DFT results

crystal & space group & system & method & remark & top optical phonon [cm-1] & observed \\
\hline
ordered Mg0.5Hg0.5S & No. 115 & (001)-plane biaxial strain: +2% & PBEsol & without LO-TO splitting & 345 & - \\
TaVMoP3 & No. 156 & - & r²SCAN & without LO-TO splitting & 422 & - \\
YSc2AlN4 & No. 65 & - & PET-OMAD-S+D3(BJ) (machine-learned potential) & without LO-TO splitting & 660 & - \\
InGa2AlP4 & I-42m & - & PBEsol & without LO-TO splitting & 445 & - \\
MgB2 & No. 191 & keeping the LuB2 lattice & PBEsol & without LO-TO splitting & 639 & - \\
zircon-type LuPO4 & No. 141 & external pressure of 3 GPa & PET-OMAD-S (machine-learned potential) & without LO-TO splitting & 1041 & LuPO4 (I41/amd) at ambient pressure: highest zone-centre phonon = 1067 cm⁻¹ (295 K, micro-Raman) \\
W2NbC3 & No. 187 & - & PBEsol & without LO-TO splitting & 721 & - \\
anatase TiO2 & I41/amd & at 1.5 GPa & Buckingham (force field) & without LO-TO splitting & 837 & TiO2 (anatase, I41/amd) at ambient pressure: highest zone-centre phonon = 639 cm⁻¹ (powder, Raman) \\
Ti & P6/mmm & at 12 GPa & PET-OMAD-S (machine-learned potential) & without LO-TO splitting & 228 & - \\
cubic ZnS & - & (001)-plane biaxial strain: +2.4% & SevenNet-0 (machine-learned potential) & without LO-TO splitting & 227 & unstrained ZnS (F-43m): highest zone-centre phonon = 278 cm⁻¹ (at 16 K, by Raman scattering) \\
alpha-Ga & - & external pressure of 10 GPa & MACE-MPA-0 (machine-learned potential) & without LO-TO splitting & 276 & Ga (Cmce) at ambient pressure: highest zone-centre phonon = 246 cm⁻¹ (Raman scattering) \\
chalcopyrite ZnSiAs2 & I-42d & - & PET-OMAD-S (machine-learned potential) & without LO-TO splitting & 388 & - \\